Computed values

Formula	Symmetry	Case	Functional	Remark	Result	measured
Bi$_{2}$WO$_{6}$	#41	ε$_{biax}$ = -1.5% in the (001) plane	PET-OMat-S (machine-learned potential)	-	atomic volume 14.1 Å³/atom	unstrained Bi2WO6 (Pca21): volume 13.53 Å³/atom (296 K, diffraction)
4H-Ge	-	[0001]–[11$\bar{2}$0] shear strain: +4.5%	r²SCAN	without LO-TO splitting	highest Γ-point phonon frequency 298 cm-1	unstrained Ge (diamond cubic, Fd-3m): highest zone-centre phonon 300.5 cm⁻¹ (300 K, micro-Raman spectroscopy)
TaS$_{2}$H	#160	-	r²SCAN	-	electron effective mass 0.66 m_0	-
RuFe$_{2}$AlC	#123	up-up-down spin configuration	LDA	-	density of electronic states g(E) within roughly 0.4 eV on either side of the Fermi level 0.940 states/eV per atom; spin polarisation near the Fermi level -10.57 %; highest spin moment of any atom 0.941 μB	-
Ba2HfOS3	Immm	-0.5% biaxial strain in the (001) plane	HSE06	-	unit-cell parameter a 4.094 angstrom; b-axis lattice constant 5.000 angstrom; lattice constant c 16.27 angstrom; ρ$_{calc}$ 5.638 g/cm³; mean distance to the closest neighbouring atom 2.581 angstrom; shortest center-to-vertex distance in the O coordination polyhedron 2.047 angstrom	-
Ca4As2ClI	R-3m	R-3m order with 40% unlike pairs	r²SCAN	-	unit-cell parameter a 4.334 angstrom; lattice constant c 42.61 angstrom; ρ$_{calc}$ 3.396 g/cm³; mean distance to the closest neighbouring atom 2.989 angstrom	-
Hf$_{2}$TiVO$_{8}$	#59	-	PBEsol	doubtful	density of electronic states g(E) within roughly 0.4 eV on either side of the Fermi level 0.292 states/eV per atom	-
BaAgNiAl$_{5}$	#12	-	PBEsol	-	ΔH$_{f}$ -0.35 eV atom⁻¹	-